Task: estimate the r2SCAN result for AgPtF₆ (space group #2).
Answer: cell volume per atom 14 Å^3/atom

Task: estimate the r2SCAN+rVV10 result for WCl₃ (space group #221).
Answer: cell volume per atom 28 Å^3/atom

Task: estimate the r2SCAN+rVV10 result for antiperovskite Ba₃SnO.
Answer: cell volume per atom 32 Å^3/atom
Experiment gives it a volume of 32.34 Å³/atom (diffraction).

Task: estimate the r2SCAN result for LuPt₂In (space group #44).
Answer: cell volume per atom 19 Å^3/atom

Task: estimate the r2SCAN result for LaTe (space group P63/mmc).
Answer: cell volume per atom 35 Å^3/atom
As measured, LaTe (Fm-3m) has a volume of 33.32 Å³/atom (diffraction).

Task: estimate the r2SCAN result for BaSrBiF (space group #14) (without spin polarization).
Answer: cell volume per atom 34 Å^3/atom

Task: estimate the r2SCAN result for Pt₂Si₃ (space group #194).
Answer: cell volume per atom 16 Å^3/atom

Q: What does r2SCAN+rVV10 give for TlCl₃ (space group #176)?
A: The cell volume per atom is 28 Å^3/atom.

Q: What does r2SCAN0 give for zincblende LiCl?
A: The cell volume per atom is 20 Å^3/atom.
In the lab, LiCl (Fm-3m) shows a volume of 17.00 Å³/atom (diffraction).

Task: estimate the r2SCAN+rVV10 result for CaSi₅P₅F₂ (space group #160).
Answer: cell volume per atom 19 Å^3/atom

Task: estimate the r2SCAN result for K₃Sc₂Sb₃ (space group #12).
Answer: cell volume per atom 37 Å^3/atom

Task: estimate the r2SCANh result for Heusler Ru₂TiSn (space group #225).
Answer: cell volume per atom 15 Å^3/atom

Q: What does r2SCAN+rVV10 give for SrThZn₄Si₄ (space group #123)?
A: The cell volume per atom is 18 Å^3/atom.

Q: What does r2SCAN give for Cu₂ZnB₂S₅ (space group #1)?
A: The cell volume per atom is 15 Å^3/atom.

Task: estimate the r2SCAN result for YOI (space group #129).
Answer: cell volume per atom 25 Å^3/atom

Q: What does r2SCANh give for Ca2LaH7 (space group P3m1)?
A: The cell volume per atom is 13 Å^3/atom.

Task: estimate the r2SCAN+U result for TiVF₆ (space group #149).
Answer: cell volume per atom 12 Å^3/atom

Q: What does r2SCAN give for RbY₄Se₄ (space group #139)?
A: The cell volume per atom is 29 Å^3/atom.

Q: What does r2SCAN give for Ru₂VSb (space group #139) (without spin polarization)?
A: The cell volume per atom is 15 Å^3/atom.

Q: What does PBE give for urea phase I (CH₄ON₂)?
A: The cell volume per atom is 10 Å^3/atom.
Experimentally, it has a volume of 9.11 Å³/atom (293 K, diffraction).

Task: estimate the r2SCAN+rVV10 result for LiClO₄·H₂O (space group #1).
Answer: cell volume per atom 13 Å^3/atom

Q: What does r2SCAN+rVV10 give for RbTiI₃ (space group #194)?
A: The cell volume per atom is 38 Å^3/atom.
Experiment gives RbTiI3 (P63cm) a volume of 38.58 Å³/atom (diffraction).

Task: estimate the r2SCAN+U result for pyrochlore Tl₂Mn₂O₇.
Answer: cell volume per atom 11 Å^3/atom

Q: What does r2SCAN+rVV10 give for LuYO2I2 (space group R3m)?
A: The cell volume per atom is 23 Å^3/atom.

Task: estimate the r2SCAN result for K2LiOsO6 (space group Imm2).
Answer: cell volume per atom 13 Å^3/atom

Q: What does PBE give for Ta₂CoB₂ (space group #71)?
A: The cell volume per atom is 11 Å^3/atom.

Q: What does r2SCAN give for LiGaH4 (space group Cc)?
A: The cell volume per atom is 14 Å^3/atom.

Task: estimate the r2SCAN+rVV10 result for BeSbF₅ (space group #12).
Answer: cell volume per atom 16 Å^3/atom

Q: What does r2SCAN+rVV10 give for K₃₅F₃₉ (space group #2)?
A: The cell volume per atom is 19 Å^3/atom.

Task: estimate the r2SCAN+rVV10 result for U₂N₂Te (space group #139).
Answer: cell volume per atom 19 Å^3/atom
When it is measured, the volume is 19.80 Å³/atom (diffraction).

Q: What does r2SCAN+rVV10 give for Ta₃VC₃ (space group #160)?
A: The cell volume per atom is 12 Å^3/atom.

Task: estimate the r2SCAN result for MgZn2P2 (space group R3m).
Answer: cell volume per atom 19 Å^3/atom